Compound & Space group & Functional & Result & observed \\
\hline
YTaO4 & P21 & PBE & harmonic average of the effective mass of holes over crystal directions 1.847 m0; G$_{VRH}$ 80.37 GPa; E$_{Hill}$ 206.0 GPa; Γ-point frequency of the computational cell's topmost phonon branch 759.2 cm⁻¹ & YTaO4 (P2/c): Young's modulus 182 GPa (film, nanoindentation) \\
As1 In3 P2 & Imm2 & HSE06 & theoretical band gap 0.90 eV & - \\